DFT results

With GGA-PBEsol, we obtain for LiNa2AgO2 (space group I4/mmm, No. 139) a B_0 of 50 GPa.
With SevenNet-l3i5 (machine-learned potential), we obtain for Mg2Cd3AuCu2 (space group C222, No. 21) (remark: without LO-TO splitting) a top zone-centre optical mode of 251 1/cm.
Calculations on UPSe (space group P4/nmm) (+2.4% uniaxial strain along [001], other dimensions held) with r²SCAN yield a magnetization M of 0.84 Bohr magnetons per atom. Experimentally, unstrained UPSe (I4/mmm) has a saturation moment per atom of 0.3433 μB (5 K, spontaneous moment from easy-axis magnetisation).
With rigid-ion Morse (force field), we obtain for Mg2Zn2SiGeO8 (space group Cm) a cell volume per atom of 11.7 Å^3/atom.
With r²SCAN, we obtain for C28H16S2 (space group P2_1/c, No. 14) (at 1.5 GPa) a calculated direct band gap of 2.124 eV.
With EV93, we obtain for InNbP2O8 (space group C2/m, No. 12) (at 9 GPa) an optical transition energy (median) of 4.882 eV.
With LDA (VWN), we obtain for ordered SnS1.5Te0.5 (space group P3m1, No. 156) an electronic density of states near the Fermi level (within about 0.2 eV) of 0.265 states/eV per atom.
Calculations on Ta5V2 (space group R-3m, No. 166) with GGA-PBEsol yield a cell volume per atom of 16.4 Å^3/atom.
With LDA, we obtain for Ca3NiN2O (space group P4/mmm, No. 123) (remark: not the ground state) an electronic density of states near the Fermi level (within about 0.2 eV) of 0.395 states/eV per atom, a spin polarization near E_F of -16.48 % and a maximum site-projected spin moment of 0.774 μB.
Calculations on ordered SnS0.2Te0.8 (space group R3m, No. 160) (+3% biaxial strain in the (11-20) plane) with SevenNet-l3i5 (machine-learned potential) yield a cell volume per atom of 32.6 Å^3/atom.
Calculations on Pt10NiPd (space group P2/m, No. 10) with HSE06 yield a magnetization M of 0.38 Bohr magnetons per atom.
Calculations on SrCu2O2 (space group I4_1/amd, No. 141) (+2% biaxial strain in the (001) plane, other dimensions held) with PET-OMat-S (machine-learned potential) yield an E_strain of 4.784 meV/atom and a mean biaxial stress (tension positive) of 2.467 GPa.
Calculations on KAuCdS2 (space group P2/c, No. 13) (+1% uniaxial strain along [100], other dimensions held) with GGA-PBEsol yield a calculated direct band gap of 2.367 eV.
Calculations on ordered Hg0.25Zn0.75S0.25Se0.75 (space group Cm, No. 8) (+2.4% biaxial strain in the (001) plane, other dimensions held) with GGA-PBEsol yield a harmonic mean of the directional hole effective masses of 0.141 m_0, an E_strain of 10.70 meV/atom and a mean biaxial stress (tension positive) of 3.091 GPa.
Calculations on Ti3N (space group P6_322, No. 182) with GFN1-xTB (tight binding) yield a lowest zone-centre optic mode frequency (negative when imaginary) of 163.4 1/cm.
Calculations on Hf10Ga6N (space group P-31m, No. 162) with PET-OMat-S (machine-learned potential) yield a formation energy of -0.63 eV atom⁻¹.
With GGA-PBEsol, we obtain for Hf2B3C (space group Imm2, No. 44) (-3% uniaxial strain along [010], other dimensions held) an electronic density of states near the Fermi level (within about 0.2 eV) of 0.272 states/eV per atom, an E_strain of 10.94 meV/atom and a longitudinal stress in uniaxial tension (+) or compression (−) of -12.76 GPa.
Calculations on AgCu2Al (space group P4/mmm, No. 123) with GGA-PBEsol yield a c13 of 133.0 GPa, a c33 of 154.6 GPa, a c44 of 88.16 GPa, a Poisson's ratio ν_H in the Hill approximation of 0.361, a longitudinal wave velocity of the polycrystalline aggregate of 4.908 km s⁻¹ and a v_t (polycrystal) of 2.290 km s⁻¹.
With PET-OMAD-S (machine-learned potential), we obtain for Ti8InC4 (space group I4/m, No. 87) a c11 of 160.0 GPa, a c12 of 158.5 GPa, a c13 of 83.23 GPa, a c33 of 325.6 GPa and a c44 of 103.9 GPa.
Calculations on CSe2 (space group Cmce, No. 64) (at 4 GPa) with SCAN0 yield a calculated energy band gap of 2.55 eV.
Calculations on V4Re3 (space group R-3m, No. 166) with GGA-PBEsol yield an electronic density of states near the Fermi level (within about 0.2 eV) of 0.483 states/eV per atom.
With HSE06, we obtain for BaNbS3 (space group Pm-3m) (+0.5% biaxial strain in the (001) plane) a calculated energy band gap of 0.00 eV.
With GGA-PBEsol, we obtain for CsLuCl2Br2 (space group R3m, No. 160) (at 2 GPa) a harmonic mean of the directional hole effective masses of 1.453 m_0.
Calculations on Y2Pt6Al (space group C2/m, No. 12) with SG4 yield a formation energy of -1.01 eV atom⁻¹.
With HSE06, we obtain for Ba2MnP2O8 (space group C2/m, No. 12) (-1.6% biaxial strain in the (001) plane) a maximum site-projected spin moment of 4.330 μB, an E_strain of 4.011 meV/atom and a mean biaxial stress (tension positive) of -2.496 GPa.
Calculations on FeCoSe3 (space group Cmc2_1, No. 36) with PET-OMat-S (machine-learned potential) yield a formation energy of -0.28 eV atom⁻¹.
With GGA-PBEsol, we obtain for Fe9CoPt2 (space group C2/m) a magnetization M of 2.22 Bohr magnetons per atom.
Calculations on BaSbSe2F (space group P21/c) with SevenNet-l3i5+D3(BJ) (machine-learned potential) yield a cell volume per atom of 26.8 Å^3/atom. Experimentally, BaSbSe2F (P-1) has a volume of 26.88 Å³/atom (293 K, diffraction).
Calculations on rhombohedral Ni3C with PET-OMat-S (machine-learned potential) yield a cell volume per atom of 9.8 Å^3/atom.
Calculations on fluorite AmO2 with GGA-PBEsol yield an a-axis length of 5.328 Å, a ρ of 12.08 g/cm³ and a mean nearest-neighbour distance of 2.307 Å. In the lab, it shows a = 5.374 Å (cubic) and a density of 11.68 g/cm³.
Calculations on reidite (ZrSiO4) (space group I4_1/a, No. 88) with HSE06 yield an a-axis length of 4.731 Å, a unit-cell edge length c of 10.49 Å, a ρ of 5.188 g/cm³, a mean nearest-neighbour distance of 1.731 Å, a shortest O–neighbor distance in the first coordination shell of 1.648 Å and a longest O–X distance (X = first-shell neighbor) of 1.648 Å. As measured, it has a = 4.776, c = 10.62 Å (diffraction) and a density of 5.19 g/cm³ (scheelite type).
With r²SCAN, we obtain for 2H-SiC (space group P63mc) a B_0 of 228 GPa. When SiC (β, F-43m) is measured, the bulk modulus is 220 GPa.